Computed values

Compound	Space group	System	Method	Remark	V/N [Å3/atom]	lab value
bismuthyl fluoride	R-3m	-	PBEsol	-	15.3	BiOF (P4/nmm): volume = 14.57 Å³/atom (diffraction)
ordered InSe0.75S0.25	P3m1	-	PET-OMat-S+D3(BJ) (machine-learned potential)	-	28.6	-
MgZn5O6	Cm	-2.25% biaxial strain in the (001) plane	PBE	-	12.1	-
Mg4SnSiO8	C2/m	-	rigid-ion Morse (force field)	-	10.9	-
ordered Cd0.5Zn0.5O	P-4m2	biaxial ε∥ = +1%, (100) plane	PET-MAD-S 1.6 (machine-learned potential)	-	13.9	-
L12 Cu3Ag	-	biaxial ε∥ = +1%, (001) plane	AM05	-	12.7	-
GST-124	R3m	-	rev-vdW-DF2	-	31.2	-
L10 NiPt	P4/mmm	-	PBEsol	-	12.8	-
ordered Ca0.5Sr0.5O2	C2/m	-	MACE-MPA-0+D3(BJ) (machine-learned potential)	-	13.9	-
Mg2AgCd	Fm-3m	-	LDA	-	18.2	-
ordered Si0.5Ge0.5	R-3m	biaxial ε∥ = +1%, (10-10) plane	PET-OMat-S (machine-learned potential)	-	22.3	-
ordered Hf0.25Zr0.75N	R-3m	-	PET-MAD-S 1.6 (machine-learned potential)	-	12.0	-
Fe2Pt3Ni3	P4mm	biaxial ε∥ = +1.5%, (001) plane	PBEsol	-	12.7	-
CdMnO2	R-3m	biaxial ε∥ = +1.2%, (0001) plane	SevenNet-l3i5 (machine-learned potential)	-	12.7	-
FeTe	Fm-3m	-	rev-vdW-DF2	not the ground state	19.7	FeTe (P63/mmc): volume = 17.67 Å³/atom (diffraction)
2H-YCuO2	P63/mmc	at 6 GPa	LDA	-	14.1	-